Calculated properties

Task: estimate the PET-OMat-S (machine-learned potential) result for MgNiZn10 (Imm2) (remark: without LO-TO splitting).
Answer: highest optical phonon frequency at Γ 281 cm^-1

Q: What does GGA-PBEsol give for PtRhNiAl3 (No. 99) (remark: without LO-TO splitting)?
A: The highest optical phonon frequency at Γ is 374 cm^-1.

Task: estimate the PET-OMat-S (machine-learned potential) result for YIn3C3 (No. 194) (remark: without LO-TO splitting).
Answer: highest optical phonon frequency at Γ 550 cm^-1

Q: What does GGA-PBEsol give for Ag2HgGeS4 (I-42m) (remark: without LO-TO splitting)?
A: The highest optical phonon frequency at Γ is 369 cm^-1.

Q: What does PET-OMAD-S (machine-learned potential) give for ordered HgS0.2Se0.2Te0.6 (No. 160) (remark: without LO-TO splitting)?
A: The highest optical phonon frequency at Γ is 244 cm^-1.

Task: estimate the GGA-PBEsol result for K5AgO2Po (No. 123) (remark: without LO-TO splitting).
Answer: highest optical phonon frequency at Γ 531 cm^-1

Q: What does GGA-PBEsol give for Ba2CrNbO6 (No. 225) (remark: not the ground state; without LO-TO splitting)?
A: The highest optical phonon frequency at Γ is 748 cm^-1.

Task: estimate the MACE-MPA-0 (machine-learned potential) result for LaNiCd (No. 189) (remark: without LO-TO splitting).
Answer: highest optical phonon frequency at Γ 146 cm^-1

Q: What does r²SCAN give for SrGa2 (strontium digallide) (No. 191) (remark: without LO-TO splitting)?
A: The highest optical phonon frequency at Γ is 220 cm^-1.

Measurements on ZrGeO4 (I41/a) find a highest zone-centre phonon of 802 cm⁻¹ (powder, Raman spectroscopy).
Task: estimate the rigid-ion Morse (force field) result for ZrGeO4 (zirconium germanate) (No. 119) (remark: doubtful: it relaxed to a cell whose proportions differ from the given one's by over 8%; without LO-TO splitting).
Answer: highest optical phonon frequency at Γ 981 cm^-1

Task: estimate the GGA-PBEsol result for Li3WO3H3 (No. 146) (remark: without LO-TO splitting).
Answer: highest optical phonon frequency at Γ 1575 cm^-1

Q: What does r²SCAN give for Ag2MgCl2Br2 (No. 65) (remark: without LO-TO splitting)?
A: The highest optical phonon frequency at Γ is 274 cm^-1.